Computed values

We ran r2SCAN meta-GGA on AlBaGe [P6̄m2] and found that its volume is 28.5 Å³/atom.
We ran PET-OMat-S (machine-learned potential) on D022 titanium trialuminide [I4/mmm] and found that its formation energy is -0.39 eV/atom. In the lab, TiAl3 (I4/mmm) shows a formation enthalpy of -148 kJ/mol (at 298 K, by direct reaction calorimetry).
When cubic BAs [F-43m] (at 3 GPa) is calculated with PET-OMat-S (machine-learned potential), the volume is 13.7 Å³/atom. Experiment gives BAs (F-43m) at ambient pressure a volume of 13.63 Å³/atom (diffraction).
When B2 YRh [Pm3̄m] is calculated with DFT-LDA, the shear modulus (Hill average) is 38.19 GPa, the Young's modulus (Hill average) is 104.5 GPa, the elastic constant C11 is 175.9 GPa, the elastic constant C12 is 109.3 GPa, the elastic constant C44 is 41.87 GPa and the Poisson's ratio (Hill average) is 0.368.
When YKS₂ [R3̄m] is calculated with DFT (PBEsol), the lowest optical phonon at the zone centre (negative if imaginary) is 106.5 cm⁻¹, the mean lattice thermal conductivity at 300 K is 4.912 W/(m K), the lattice thermal conductivity across the c axis at 300 K is 5.930 W/(m K), the lattice thermal conductivity along the c axis at 300 K is 2.877 W/(m K) and the mean lattice thermal conductivity at 300 K with a single isotope of each element is 4.951 W/(m K).
When zinc germanium nitride [R3̄m] is calculated with DFT (PBEsol), the lowest optical phonon at the zone centre (negative if imaginary) is 92.67 cm⁻¹.
We ran r2SCAN meta-GGA on B2 cobalt aluminide and found that its density of states within about 0.2 eV of the Fermi level is 0.358 states/eV per atom, its mean Fermi velocity is 3.265 10⁵ m/s, its Drude plasma energy (mean over directions) is 3.826 eV and its resistivity times mean free path, ρλ (mean over directions) is 19.41 10⁻¹⁶ Ω m².
When fluorite-type barium fluoride (-2% (111) biaxial strain) is calculated with B3LYP, the computed smallest direct gap is 9.308 eV. When unstrained BaF2 (Fm-3m) is measured, the smallest direct gap is 11.0 eV (far-UV reflectance).
We ran PET-MAD-S 1.6 (machine-learned potential) on B2 ZrRu [Pm-3m] (+3% biaxial strain in the (001) plane) and found that its energy relative to the unstrained cell is 33.15 meV/atom and its mean in-plane stress, positive in tension is 9.559 GPa.
We ran DFT-LDA on diyttrium carbide [R3̄m] and found that its volume is 21.6 Å³/atom. Measurements on it find a volume of 22.71 Å³/atom (diffraction).
We ran AM05 on CuAu-ordered InGaP2 [P-4m2] (-1% biaxial strain in the (001) plane) and found that its mean electron effective mass is 0.09 m_e. When InGaP2 (alloy, F-43m) is measured, the electron mass is 0.092 m_e (film, optically detected cyclotron resonance).
We ran DFT (PBEsol) on CsO₃Cl [R3m] and found that its lowest optical phonon at the zone centre (negative if imaginary) is 70.96 cm⁻¹.
When AlGaNAs [P3m1] is calculated with r2SCAN meta-GGA, the density of states within about 0.2 eV of the Fermi level is 0.114 states/eV per atom.
When ordered Sc₀.₅Al₀.₅N [P3m1] (-1.5% (0001) biaxial strain) is calculated with LAK, the volume is 12.4 Å³/atom.
We ran PET-OMAD-S (machine-learned potential) on rocksalt lead(II) sulfide (+3% (001) biaxial strain, out-of-plane dimension fixed) and found that its energy relative to the unstrained cell is 19.24 meV/atom and its mean in-plane stress, positive in tension is 3.662 GPa.
We ran DFT (PBEsol) on white tin (tin) (under an applied pressure of 6 GPa) and found that its density of states within about 0.2 eV of the Fermi level is 0.421 states/eV per atom, its mean Fermi velocity is 13.63 10⁵ m/s, its Drude plasma energy (mean over directions) is 9.621 eV, its Drude plasma energy (in the basal plane) is 9.855 eV, its Drude plasma energy (along c) is 9.135 eV and its resistivity times mean free path, ρλ (mean over directions) is 7.819 10⁻¹⁶ Ω m².
When L10 PdAu [P4/mmm] is calculated with PET-OMAD-S (machine-learned potential), the shear modulus (Hill average) is 36.47 GPa, the Young's modulus (Hill average) is 102.4 GPa, the highest zone-centre vibration of the computed cell is 195.1 cm⁻¹, the energy of mixing from Pd and Au in the Fm-3m structure is -85.65 meV/atom, the Poisson's ratio (Hill average) is 0.404 and the longitudinal speed of sound in a polycrystal is 3.750 km/s.
We ran DFT-LDA on AlCuTi [I4mm] and found that its volume is 13.6 Å³/atom.
We ran DFT (PBEsol) on 3C-silicon carbide (+1% [001] uniaxial strain) and found that its Poisson's ratio (Hill average) is 0.168, its longitudinal speed of sound in a polycrystal is 12.06 km/s, its transverse speed of sound in a polycrystal is 7.619 km/s and its elastic Debye temperature is 1144 K. Experimentally, unstrained SiC (3C, F-43m) has a Debye temperature of 1200 K (quoted as acoustic-phonon Debye temperature, approximate). Experimentally, unstrained SiC (cubic, F-43m) has a longitudinal speed of sound of 11.2 km/s. Experimentally, unstrained SiC (phase not stated) has a transverse speed of sound of 7.8 km/s (ceramic, armour-grade tile, density 3.154 g/cm3, ultrasonic). Experimentally, unstrained SiC (β, F-43m) has a Poisson's ratio of 0.19.
When Mo₂WTa [P2/m] is calculated with DFT (PBEsol), the computed band gap is 0.00 eV.
When strontium carbide-I is calculated with DFT (PBE), the computed smallest direct gap is 2.470 eV.
We ran DFT (PBEsol) on cubic cesium silver bismuth chloride (remark: without LO-TO splitting) and found that its highest zone-center phonon frequency is 274 cm-1. When it is measured, the highest zone-centre phonon is 280 cm⁻¹ (single crystal, Raman spectroscopy at 532 nm).
We ran r2SCAN meta-GGA on φ-In₂Ag [I4/mcm] (+1% (001) biaxial strain) and found that its volume is 22.7 Å³/atom. As measured, unstrained In2Ag (I4/mcm) has a volume of 22.17 Å³/atom (diffraction).
When ordered Sc₀.₅In₀.₅N [P3m1] is calculated with GW (G0W0 from PBE), the computed smallest direct gap is 2.191 eV.